| crystal | symmetry | case | measured | functional | remark | calculated band gap [eV] |
|---|---|---|---|---|---|---|
| InGaTe2 | P-6m2 | - | - | HSE06@PBE | - | 0.74 |
| CuCr2O4 | Fd-3m | - | - | revTPSS | - | 0.00 |
| SiO2 | P1 | +0.5% biaxial strain in the (001) plane | unstrained SiO2 (phase not stated): band gap = 9.0 eV (300 K) | DFT-PBEsol | - | 5.69 |
| wurtzite InP | P63mc, no. 186 | - | InP (P63mc): band gap = 1.42 eV (nanostructure, 300 K, photoluminescence) | AM05 | - | 0.69 |
| WTe2 | - | isolated sheet | - | HSE06@PBE | doubtful: the step to a band edge, which was taken from another method's bands, may not hold here | 1.75 |
| trigonal TiMo3CN3 | P3m1, no. 156 | -1.5% biaxial strain in the (11-20) plane | - | DFT-PBE | - | 0.00 |
| orthorhombic FeAsCl | Pmn21, no. 31 | - | - | GW (G0W0@PBE) | - | 0.36 |
| orthorhombic Zr3TiS8 | Pmm2, no. 25 | - | - | r2SCAN0 | - | 2.67 |
| trigonal HgSiN2 | P3m1, no. 156 | +2.4% biaxial strain in the (11-20) plane | - | DFT-PBE | - | 0.00 |
| BaSrZr2O6 | Amm2 | - | - | DFT-HSE06 | doubtful: the cells may differ in a second way, such as a distortion that only some of them made, so their differences needn't come from the stated change | 4.80 |
| rhombohedral AlInO3 | R-3c, no. 167 | on the lattice of ScInO3 | - | DFT-PBEsol | - | 1.07 |
| monoclinic CuZr | Cm, no. 8 | +2.4% biaxial strain in the (100) plane | - | DFT-PBE | - | 0.00 |